DFT results

alpha-strontium disilicide, (001) facet, 9.7 Å thick film by revPBE → WF 3.12 eV
Pb3GeSn2 (space group P3m1), (11-20) facet, 7.1 Å thick film by GGA-PBE → surface energy 0.25 J m⁻²
3R-molybdenum ditelluride by rSCAN (remark: doubtful: it includes the strain energy of another functional's geometry) → E_f -0.30 eV/atom [experiment: MoTe2 (P21/m): formation enthalpy = -84 kJ/mol, or -0.2902 eV/atom (powder, 298.15 K, quoted from O'Hare and Hope)]
D022 VPt3 (space group I4/mmm), (100) surface, 3.8 Å film by GGA-PBE → net spin moment 0.24 μB/atom
cubic barium stannate (space group Pm-3m), substitutional K on the Ba site, 12.5% K doping by RPBE → calculated occupied-unoccupied gap 0.000 eV
Ti2ReRu (space group Fm-3m), (110) facet, 6.6 Å thick film by PET-OMat-S (machine-learned potential) → surface energy 2.71 J m⁻²
PtS2 (space group P-3m1), sheet, 2 layers by PBE+D3(BJ) → EA 4.71 eV
Sb2Te3 (antimony telluride) (space group Immm) by GGA-PBEsol → DOS within ~0.2 eV of E_F 0.626 states/eV per atom